CdTiO3 (space group R3c, No. 161); r2SCAN meta-GGA; calculated electronic band gap 3.1 eV [experiment: CdTiO3 (Pnma): band gap 2.8 eV (powder, diffuse reflectance)]
Ba2CaF6 (space group P-3m1); HSE06 hybrid DFT; calculated electronic band gap 8.4 eV
Hf2Ta3Pd (space group P4/mmm); r2SCAN meta-GGA; calculated electronic band gap 0.0 eV
Na2MgSnTe4 (space group I-42m, No. 121); HSE06 hybrid DFT; calculated electronic band gap 1.5 eV
CsLiWO4 (space group F-43m, No. 216); GW (G0W0 from r2SCAN); calculated electronic band gap 7.2 eV
GeNCl (space group Pca2_1, No. 29); HSE06 hybrid DFT; calculated electronic band gap 4.6 eV
ordered Ga0.5Al0.5F2 (space group P4/mmm, No. 123); HSE06 hybrid DFT; calculated electronic band gap 5.0 eV
KAgF4 (space group C2/m, No. 12); r2SCAN meta-GGA; calculated electronic band gap 2.3 eV
Li8PbO6 (space group R-3), start: r²SCAN; GW (G0W0 from r2SCAN); calculated electronic band gap 5.0 eV
Hf2ZnN (space group P63/mmc); r2SCAN meta-GGA; calculated electronic band gap 0.0 eV
CsOCN (space group P4mm); HSE06 hybrid DFT; calculated electronic band gap 5.5 eV
AlGeTe3 (space group P-3m1, No. 164); HSE06 hybrid DFT; calculated electronic band gap 0.0 eV
LiCo3O4 (space group C2/m, No. 12); r2SCAN+U; calculated electronic band gap 0.6 eV
(NH4)3Ga2(PO4)3 (space group C2/c, No. 15); r2SCAN meta-GGA; calculated electronic band gap 5.0 eV
KCd4As3 (space group R-3m, No. 166); HSE06 hybrid DFT; calculated electronic band gap 0.1 eV
NaSbP2Se6 (space group P2_1/c, No. 14); G0W0 with spin-orbit coupling; calculated electronic band gap 2.4 eV
double perovskite LiSr2ReO6 (space group Fm-3m, No. 225); HSE06 hybrid DFT; calculated electronic band gap 3.1 eV
Tl2Sb2TeSe3 (space group Cm); HSE06 hybrid DFT; calculated electronic band gap 0.3 eV
LiAlH4 (space group Cmmm, No. 65); HSE06 hybrid DFT; calculated electronic band gap 3.5 eV
ordered Cs0.5Rb0.5AuH2 (space group R-3m, No. 166); HSE06 hybrid DFT; calculated electronic band gap 4.0 eV
Pb7O4(BO3)Br3 (space group C2/c, No. 15); HSE06 hybrid DFT; calculated electronic band gap 2.8 eV
Ru2VGa (space group Cmcm, No. 63); r2SCAN meta-GGA; calculated electronic band gap 0.0 eV
MoSBr (space group F-43m, No. 216); HSE06 hybrid DFT; calculated electronic band gap 1.8 eV
ZrSCl6 (space group P-1, No. 2); HSE06 hybrid DFT; calculated electronic band gap 3.8 eV